{"compound": "orthorhombic boron nitride", "space_group": "Fmm2, No. 42", "system": "shear strain of +1.5% between the [100] and [010] directions", "method": "DFT-r2SCAN", "theoretical lowest direct bandgap [eV]": 5.208, "expt.": "BN (hexagonal layered, P63/mmc): smallest direct gap = 6.36 eV (film, 300 K, photocurrent excitation spectroscopy)"}
{"compound": "antifluorite sodium sulfide", "space_group": "Fm-3m, No. 225", "method": "GW (G₀W₀@PBE)", "theoretical lowest direct bandgap [eV]": 4.306}
{"compound": "orthorhombic bismuth niobate", "space_group": "Cmc21, No. 36", "method": "DD-r2SCANH", "theoretical lowest direct bandgap [eV]": 4.346, "expt.": "BiNbO4 (P-1): optical gap = 3.36 eV (at an unstated temperature, by diffuse reflectance, on a polycrystal)"}
{"compound": "HgZn3S4", "space_group": "P-4m2", "method": "DFT (LDA)", "theoretical lowest direct bandgap [eV]": 1.123}
{"compound": "LiBiOSe", "space_group": "P4/nmm", "method": "r2SCANh", "theoretical lowest direct bandgap [eV]": 2.302}
{"compound": "orthorhombic CuAg4NCl2", "space_group": "Immm, No. 71", "method": "HSE12s", "theoretical lowest direct bandgap [eV]": 2.586}
{"compound": "cubic Tl2PdBr6", "space_group": "Fm-3m, No. 225", "method": "DFT-HSE06", "theoretical lowest direct bandgap [eV]": 1.483, "Hill shear modulus [GPa]": 6.17, "polycrystalline Young's modulus (Hill) [GPa]": 16.12, "C11 [GPa]": 20.35, "C12 [GPa]": 10.54, "C44 [GPa]": 7.20}
{"compound": "tetragonal aluminum niobate", "space_group": "I-4m2, No. 119", "system": "+2% equibiaxial strain in (001)", "method": "M08-HX", "theoretical lowest direct bandgap [eV]": 6.488}
{"compound": "orthorhombic BiIrTe", "space_group": "Pca21, No. 29", "method": "r2SCAN0", "theoretical lowest direct bandgap [eV]": 1.701}
{"compound": "Li3NbO4", "space_group": "I4/mmm", "system": "+0.75% biaxial strain in the (110) plane", "method": "vdW-DF2", "theoretical lowest direct bandgap [eV]": 1.141}
{"compound": "monoclinic CdLi2SiSe2STe", "space_group": "Cm, No. 8", "method": "DD-r2SCANH", "theoretical lowest direct bandgap [eV]": 3.328}
{"compound": "trigonal Ag2CaBaAs2", "space_group": "P-3m1, No. 164", "system": "-1% equibiaxial strain in (11-20)", "method": "revPBE0+SOC", "theoretical lowest direct bandgap [eV]": 1.083, "E_strain [meV per atom]": 1.596, "mean in-plane stress σ∥ (positive = tensile) [GPa]": -1.022}